DFT results

r2SCAN+rVV10 run on TaNbW2Co12 intermetallic (Pmm2, #25), neutral V_Co (site 2 of 8), pure-element reservoirs, 32-atom supercell finished: defect formation energy = 2.00 eV
r2SCAN run on barium hafnium iron oxide (Ba3HfFe2O9) (P-3m1, #164), neutral V_O (next to 2 Fe), supercell of 30 atoms finished: total magnetization of the cell = 18 μB, largest local magnetic moment (spin contribution) = 3.769 μB
r2SCAN run on vanadium(III) nitride (I41md, #109), (110) surface plane, thickness t = 5.6 Å finished: IP = 3.13 eV
PBEsol run on GeHgSe (P3m1, #156), (11-20) surface plane, thickness t = 9.8 Å finished: calculated E_g (direct) = 0.963 eV
mBEEF run on magnesium scandium manganese sulfide (Mg2Sc2MnS6), thin (110)-oriented layer, around 10 Å in thickness, indices relative to the ordered structure's axes finished: magnetic moment per atom = 0.45 μ_B/atom
MS0 run on HfSi2 (C2/c) finished: density of states N(E) averaged over approximately E_F ± 0.4 eV = 0.245 states/eV per atom
HSE06 run on FeIr2 intermetallic (C2/m, #12), (100) surface plane, thickness t = 9.3 Å (remark: not the ground state) finished: magnetic moment per atom = 1.37 μ_B/atom
MS1 run on scandium orthovanadate (P2/c, #13), (010) surface plane, thickness t = 5.2 Å finished: conduction band minimum below the vacuum level = 4.71 eV
r2SCAN run on stannite-type CZGeS, Ga_Ge, 1/5 substitution finished: a-axis lattice constant = 5.278 angstrom, unit-cell parameter c = 10.64 angstrom, ⟨d⟩ from the doped site to its 4 NNs = 2.285 angstrom, volume change per atom = 0.055 %
vdW-DF-cx run on Cr3Rh7 intermetallic (C2/m, #12), (100) surface plane, thickness t = 13.2 Å (remark: not the ground state) finished: density of states N(E) averaged over approximately E_F ± 0.2 eV = 1.238 states/eV per atom, spin polarization near E_F = 32.51 %, largest local magnetic moment (spin contribution) = 2.863 μB
r2SCAN run on sodium aurate (Cmcm, #63) finished: calculated band gap = 1.48 eV
PBEsol run on magnesium hafnium nitride (MgHfN2) (R-3m, #166), (10-10) surface plane, thickness t = 5.5 Å finished: mean distance to the closest neighbouring atom = 1.995 angstrom, film thickness t from the outermost nuclear positions = 4.306 angstrom, smallest interatomic separation = 1.938 angstrom
HSE06 run on Cd4HgSeTe4 (I-4), In substituting for Cd, 25% In finished: calculated largest energy gap near the Fermi level = 0.557 eV, calculated E_LUMO − E_HOMO = 0.000 eV
HSE06+D3 run on FI2KSn (P21/m, #11), two-dimensional structure, number of layers: 2 finished: IP = 6.03 eV
PBEsol run on FeCoPt2 intermetallic (Cm, #8), (010) surface plane, thickness t = 6.7 Å finished: vacuum work function = 4.72 eV
HSE06 run on tetragonal spinel Cu2GeO4, Ir_Cu, 1/8 substitution finished: calculated E_LUMO − E_HOMO = 1.921 eV, total magnetization of the cell = 0.000 μB, largest local magnetic moment (spin contribution) = 0.764 μB
r2SCAN+D3(BJ) run on γ-H4IN, Br_I, 1/8 substitution finished: calculated largest energy gap near the Fermi level = 4.233 eV, calculated E_LUMO − E_HOMO = 4.233 eV
r2SCAN+rVV10 run on S2Se2TaW (R3m, #160), neutral V_W, supercell of 24 atoms finished: density of states N(E) averaged over approximately E_F ± 0.4 eV = 0.593 states/eV per atom
r2SCAN run on tricobalt boride (Pnma, #62) finished: a-axis lattice constant = 5.111 angstrom, b-axis length = 6.570 angstrom, unit-cell parameter c = 4.402 angstrom, density = 8.431 g cm⁻³, mean distance to the closest neighbouring atom = 2.024 angstrom, smallest interatomic separation = 2.015 angstrom; vs experimental value: a = 5.221, b = 6.631, c = 4.408 Å (diffraction, on the paper's own axes), density = 8.131 g/cm³ (X-ray)
HSE06 run on NbMo3Co3 intermetallic (P-6m2, #187) finished: density of states N(E) averaged over approximately E_F ± 0.4 eV = 0.601 states/eV per atom, E_mix (ref. Mo4Co3 and Nb4Co3, both P6/mmm) = -31.59 meV/atom
HSE06 run on MgLa2FeO6 (R-3), neutral O interstitial, 40-atom cell (remark: doubtful: the run may have ended in a false, metastable or unconverged electronic or spin state) finished: total magnetization of the cell = 8 μB, largest local magnetic moment (spin contribution) = 1.848 μB
optPBE-vdW run on lanthanum scandium rhodium silicide (LaScRhSi2) (I-4m2, #119), Al_Si, 1/10 substitution finished: density of states N(E) averaged over approximately E_F ± 0.4 eV = 0.457 states/eV per atom
MVS run on lanthanum cobalt silicide (La2CoSi) (R3m, #160) finished: density of states N(E) averaged over approximately E_F ± 0.2 eV = 0.980 states/eV per atom, average electron speed at the Fermi level = 2.248 10⁵ m/s
HSE06 run on CaAuP (P63/mmc), Sn substituting for P, 1 in 8 (remark: doubtful) finished: total magnetization of the cell = 0.000 μB, largest local magnetic moment (spin contribution) = 0.000 μB
PET-MAD-S 1.6 (machine-learned potential) run on YPd6Zn5 intermetallic (Cmmm, #65) finished: V/N = 15.2 Å³ per atom
WC run on BaAgBiSe3 (P21/m) finished: effective mass of electrons = 0.27 mₑ
PBEsol run on Ir2Co (I4/mmm) finished: V/N = 12.9 Å³ per atom
r2SCAN run on TiCo6P4 (P-6m2), S substituting for P (6-fold site), 1 in 12 finished: substitution energy = 0.84 eV
r2SCAN+SOC run on yttrium iridium gallium germanide (Y2Ir4GaGe3) (P-4m2, #115), neutral Ga_Ir (site 2 of 3), supercell of 30 atoms finished: density of states N(E) averaged over approximately E_F ± 0.4 eV = 0.487 states/eV per atom
PET-OMat-S+D3(BJ) (machine-learned potential) run on Cs2ZrCl4Br2 (C2/m), neutral Br vacancy, 36-atom cell, from the pure elements finished: defect formation energy = 2.90 eV
r2SCAN run on Ti2IrAl3 intermetallic (P63/mmc, #194), neutral V_Ti, pure-element reservoirs, 36-atom supercell finished: defect formation energy = 3.06 eV
HSE06 run on vanadium germanide (V10Ge7) (P-31m, #162) finished: density of states N(E) averaged over approximately E_F ± 0.4 eV = 0.504 states/eV per atom